fergusonite LaNbO4 (C2/c), -2.4% biaxial strain in the (001) plane | LDA | computed band-gap energy: 3.59 eV [measured: unstrained LaNbO4 (monoclinic fergusonite, C2/c): band gap 4.35 eV (powder, UV-vis diffuse reflectance)]
TaNbW2C2 (Pm) | PBEsol | mean density of states in a window of roughly ±0.2 eV centred on EF: 0.384 states/eV per atom | Hill-averaged shear modulus GH: 165.6 GPa | E_Hill: 417.7 GPa | isotropically averaged Drude plasma energy: 5.525 eV | product of resistivity and electron mean free path, averaged over directions: 10.69 10⁻¹⁶ Ω m² | Poisson's ratio (Voigt–Reuss–Hill average): 0.261
Al2BP3 (P3m1), -0.5% biaxial strain in the (0001) plane | PBEsol on HSE06 bands with spin–orbit coupling | electron mobility averaged over all directions at room temperature: 463.0 cm²/Vs | electron mobility μn (avg. in strained plane, T = 300 K): 406.7 cm²/Vs | electron mobility perpendicular to the strained plane at room temperature: 575.5 cm²/Vs | p-type carrier mobility at room temperature (orientational average): 189.3 cm²/Vs | μh (strain-plane average, 300 K): 253.8 cm²/Vs | p-type carrier mobility at room temperature, perpendicular to the plane of applied strain: 60.49 cm²/Vs
TiNiCo5 (P4/mmm), on the lattice of TiNiPt5 | PBEsol (remark: doubtful) | frequency of the lowest Γ-point optical mode (negative values denote imaginary frequencies): -58.28 cm-1
SnPb3SSe2Te (Pmm2) | PBEsol (remark: doubtful: the cell and its end members may not have kept one structure) | mixing enthalpy with respect to Pmm2 Pb4SSe2Te and Pmm2 Sn4SSe2Te: -3.051 meV atom⁻¹
ramsdellite titanium dioxide, at 5 GPa | HISS (remark: without LO-TO splitting) | top zone-centre optical mode: 937 cm-1 [measured: TiO2 (rutile, P42/mnm) at ambient pressure: highest zone-centre phonon 826 cm⁻¹ (Raman-active B2g mode)]
BaAuZn2Sn (I4mm) | SevenNet-l3i5 (machine-learned potential) | K0: 48 GPa
Na2CdSnSTe3 (Cm) | HSE06 (remark: doubtful: it includes the strain energy of another functional's geometry) | enthalpy of formation: -0.65 eV/atom
Ti8Mo2NiPt (I4/mmm), -0.75% biaxial strain in the (100) plane | PBEsol | mean density of states in a window of roughly ±0.4 eV centred on EF: 1.272 states/eV per atom | strain energy Es: 1.150 meV atom⁻¹ | average of the two in-plane principal stresses (tension taken as positive): -1.577 GPa
Ti2Rh (I4/mmm), -0.5% biaxial strain in the (100) plane | PET-MAD-S 1.6 (machine-learned potential) | frequency of the lowest Γ-point optical mode (negative values denote imaginary frequencies): 186.0 cm-1
ZnCd2Al2Te6 (P1) | r²SCAN+SOC | hole effective mass (harmonic mean over directions): 0.399 mₑ
Zr2Si3C5 (Imm2), on the lattice of Ti2Si3C5 | MVS | computed direct band gap: 0.819 eV